DFT results

| Compound | Space group | Case | Theory | Remark | Result | measured |
|---|---|---|---|---|---|---|
| ZnAl2HfO6 | R3 | - | PBEsol | - | theoretical band-gap energy 4.2 eV | - |
| Zr2TaN3 | Immm, #71 | - | r2SCAN | - | crystal density 9.741 g/cm^3; mean nearest-neighbour distance 2.240 Å; lattice parameter along the a axis 3.196 Å; unit-cell edge length b 4.515 Å; cell length c 9.579 Å; ⟨d⟩ from the Ta site to its 6 NNs 2.238 Å | - |
| Al2BP3 | P3m1, #156 | - | r2SCAN | - | lattice parameter along the a axis 3.653 Å; cell length c 9.124 Å; crystal density 2.483 g/cm^3; mean nearest-neighbour distance 2.172 Å | - |
| Pb3Zn2S4Te | R3m, #160 | - | PET-MAD-S 1.6 (machine-learned potential) | - | average volume per atom 30 A^3/atom | - |
| infinite-layer LaNiO2 | - | (100) in-plane biaxial strain of -3% | MN15-L | - | net spin moment 0.2 μ_B/atom | - |
| WMo2STe2Se3 | Cm | - | BEEF-vdW | - | m_h* (harmonic average over directions) 1.344 m0; mixing energy relative to WMo2SSe5 and WMo2STe5 in the Cm structure 2.103 meV per atom | - |
| KCd2AlSe4 | I-4, #82 | P = 2 GPa | r2SCAN | - | average volume per atom 29 A^3/atom | - |
| K2TlInI4 | P2/m, #10 | - | r2SCAN | doubtful | m_h* (harmonic average over directions) 1.335 m0 | - |
| Mg3Nb2O8 | C2/m, #12 | - | SCAN | doubtful | m_h* (harmonic average over directions) 2.910 m0 | - |
| Hg4STe3 | Pmm2 | - | PBEsol | - | average volume per atom 32 A^3/atom | - |
| TlPbGaF6 | P3, #143 | - | HSE06 | doubtful: it relaxed to a cell whose proportions differ from the given one's by over 8% | theoretical smallest valence-to-conduction band gap at the same k-point 6.162 eV | - |
| SrRhGa | P4/nmm, #129 | (001) in-plane biaxial strain of -0.75% | MACE-MPA-0 (machine-learned potential) | - | average volume per atom 24 A^3/atom | - |
| GeCu2O4 | Fddd, #70 | - | rMS-RPBEl | - | maximum local spin moment 0.655 Bohr magnetons | GeCu2O4 (I41/amd): ordered moment 0.89 μB (for Cu, roughly, at 2 K, by neutron diffraction, on a powder) |
| bismuth orthovanadate | I4_1/a, #88 | lattice fixed to that of YVO4 | HSE06 | - | theoretical smallest valence-to-conduction band gap at the same k-point 3.179 eV | - |
| ZrIrAgAl | F-43m | - | PBEsol | - | density of states within about 0.2 eV of the Fermi energy 0.702 states/eV per atom; average Fermi velocity 3.571 10⁵ m/s | - |
| SrMg3Ga | Cmcm, #63 | - | r2SCAN+D3(BJ) | doubtful: it includes the strain energy of another functional's geometry | formation energy per atom -0.2 eV per atom | - |
| wolframite nickel(II) tungstate | - | (100) in-plane biaxial strain of -1.5% | vdW-DF2 | not the ground state | maximum local spin moment 1.568 Bohr magnetons; E(ε) − E(0) 4.323 meV per atom; mean biaxial stress (tension positive) -3.836 GPa | unstrained NiWO4 (P2/c): ordered moment 2.25 μB (single crystal, for Ni, single-crystal neutron diffraction) |
| calcium nitride | P-3m1, #164 | (10-10) in-plane biaxial strain of -2.4% | PBEsol | - | E(ε) − E(0) 2.641 meV per atom; mean biaxial stress (tension positive) -0.980 GPa | - |
| Mg3Cd2ZnS6 | P3m1, #156 | - | optB86b-vdW | - | m_e* 0.21 m0 | - |
| HgGa4P4S | R3m, #160 | - | DD-RSH-CAM | - | theoretical band-gap energy 2.2 eV | - |
| AuSO4 | I-4 | - | vdW-DF-cx+U | - | density of states within about 0.2 eV of the Fermi energy 0.684 states/eV per atom | - |
| TiSn2Se6 | P-31m, #162 | lattice fixed to that of TiSn2S6 | PBEsol+DMFT | - | theoretical band-gap energy 0.0 eV | - |
| Zr3S2Se4 | P-3m1, #164 | lattice fixed to that of Pt3S2Se4 | r2SCAN+D3(BJ) | - | mean nearest-neighbour distance 2.581 Å; ⟨d⟩ from the Zr site to its 6 NNs 2.581 Å | - |
| CrB-type YSi | Cmcm | - | SevenNet-0 (machine-learned potential) | without LO-TO splitting | highest optical phonon frequency at Γ 290 cm⁻¹ | - |
| BiTeS | C2/m, #12 | - | rev-vdW-DF2 | - | average volume per atom 31 A^3/atom | - |
| Cu3Ag | P-6m2, #187 | - | r2SCAN | - | density of states within about 0.2 eV of the Fermi energy 0.300 states/eV per atom; average Fermi velocity 10.96 10⁵ m/s; direction-averaged ω_p 8.717 eV; Drude plasma frequency for light polarized in the basal plane 8.794 eV; ω_p ∥ c 8.560 eV; orientationally averaged ρλ figure of merit 7.395 10⁻¹⁶ Ω m² | - |
| ordered Mg0.25Cd0.25Zn0.5Se0.5S0.5 | C2, #5 | (001) in-plane biaxial strain of -0.75% | r2SCAN | without LO-TO splitting | highest optical phonon frequency at Γ 360 cm⁻¹ | - |
| AlP3 | R-3m | - | GFN1-xTB (tight binding) | - | average volume per atom 17 A^3/atom | - |
| CaGa2Sb2O7 | R32, #155 | - | r2SCAN | - | lowest zone-centre optic mode frequency (negative when imaginary) 39.72 cm⁻¹ | - |
| LiBiTi2O6 | P4mm, #99 | - | PBEsol | - | formation energy per atom -2.5 eV per atom | - |
| lithium aluminum disulfide | P-3m1, #164 | - | PBEsol | without LO-TO splitting | highest optical phonon frequency at Γ 493 cm⁻¹ | - |
| YMoN3 | Ama2, #40 | (010) in-plane biaxial strain of +0.75% | MN15 | - | theoretical smallest valence-to-conduction band gap at the same k-point 4.002 eV | - |